## PdPtSbBi (space group P3m1)
DFT (LDA) results
average DOS within approximately ±0.2 eV of the Fermi level: 0.527 states/eV per atom
average vF: 7.262 10⁵ m/s

## hexagonal close-packed Pt
DFT-PBEsol results
V/N: 15.1 Å^3/atom
measured: Pt (Fm-3m): volume 15.08 Å³/atom (diffraction)

## TiSnS₄ (space group P3m1), under 2 GPa
DFT-HSE06 results
theoretical minimum direct band gap: 1.244 eV

## ordered In₀.₇₅Ga₀.₂₅N (space group R3m)
HSE06+D3(BJ)-ATM results
theoretical Eg: 0.81 eV

## BiTaS₄ (space group Cmmm)
DFT-PBE results
V/N: 25.0 Å^3/atom

## ordered Ba₀.₅Sr₀.₅TiO₃ (space group R3m), (0001) in-plane biaxial strain of +2%
r2SCAN+D3(BJ)-ATM results
minimum optical phonon frequency ω_min at the Γ point (imaginary modes negative): 90.51 cm^-1
direction-averaged optical dielectric constant: 5.270
long-wavelength index of refraction (isotropic average): 2.296
birefringence (ne − no): -0.111
measured: Ba0.5Sr0.5TiO3 (alloy, Pm-3m): electronic permittivity 5.72 (298 K, square of refractive index, film deposited at 40% OMR, refractive index squared), refractive index 2.45 (film, at 470 nm, 298 K)

## CdSn₃O₄ (space group P4mm)
rev-vdW-DF2 results
V/N: 17.2 Å^3/atom

## Na2Bi2S3Se (space group Imm2), -3.6% uniaxial strain along [010]
SCAN results
theoretical Eg: 0.47 eV

## SrZrC₄ (space group C2/m)
DFT-PBEsol results
density of states at the Fermi energy: 0.273 states/eV per atom

## Ni₂O₂Se (space group I4₁md), under 4.5 GPa
DFT (LDA) results
magnetic moment: 0.40 Bohr magnetons per atom

## wurtzite InN, (112̄0) in-plane biaxial strain of +0.5%
SevenNet-l3i5+D3(BJ) (machine-learned potential) results
strain-induced change in total energy: 0.511 meV atom⁻¹
average in-plane stress (σxx + σyy)/2 (tensile > 0): 1.035 GPa

## schuetteite (Hg₃SO₆) (space group P3₁21), (0001) in-plane biaxial strain of -1.2%
HSE06@PBE results
theoretical minimum direct band gap: 2.361 eV

## ordered Sn₀.₂₅Si₀.₇₅ (space group P4̄m2)
vdW-DF2 results
minimum optical phonon frequency ω_min at the Γ point (imaginary modes negative): 108.3 cm^-1

## RbAgO (space group I4/mmm), (001) in-plane biaxial strain of -1%
HSE06@PBE results
theoretical Eg: 3.02 eV

## Ni₂AlO₄ (space group Fd3̄m)
PBE+U results
cell parameter a: 8.213 Å

## Pb₄Sn₂Sb₂O₁₃ (space group Imm2)
DFT-PBEsol results
cell parameter a: 7.476 Å
cell parameter along the b axis: 7.539 Å
unit-cell edge length c: 10.62 Å
density: 8.423 g/cm^3
average nearest-neighbor distance: 2.081 Å